compound & symmetry & system & experimental value & theory & mean atomic volume [Å³ per atom] \\
\hline
Xe & Im-3m & - & - & MACE-MPA-0+D3(BJ) (machine-learned potential) & 63.9 \\
AuCsHgSe$_{2}$ & Cmme & - & - & GGA-PBEsol & 30.6 \\
CaO$_{6}$Sr$_{5}$ & C2/m & - & - & r²SCAN & 16.7 \\
rock-salt CdO & - & - & volume 12.95 Å³/atom (diffraction) & PET-MAD-S 1.6 (machine-learned potential) & 13.0 \\
In$_{2}$Ni$_{3}$ & P-3m1 & - & - & GGA-PBEsol & 15.2 \\
Cd3HgSe4 & Pm & - & - & PET-MAD-S 1.6 (machine-learned potential) & 29.1 \\
C10H9N3 & P-1 & - & volume 10.40 Å³/atom (200 K, diffraction) & r2SCAN+D3(BJ) & 9.7 \\
Au$_{2}$CdGeS$_{4}$ & Pmn2$_{1}$ & ε$_{biax}$ = -0.8% in the (100) plane & - & GGA-PBEsol & 21.9 \\
BeSe$_{2}$Te$_{2}$Zn$_{3}$ & Pmm2 & - & - & GGA-PBEsol & 23.6 \\
Al$_{5}$Ir$_{6}$Li & Cmmm & - & - & PET-MAD-S 1.6 (machine-learned potential) & 13.2 \\
LaPb$_{2}$PtSi & I4mm & uniaxial [110] strain of +2.4% & - & PET-OMAD-S (machine-learned potential) & 24.4 \\
Sr3Ca5Ni2S12 & R32 & -0.8% biaxial strain in the (11-20) plane & - & PET-OMAD-S (machine-learned potential) & 20.9 \\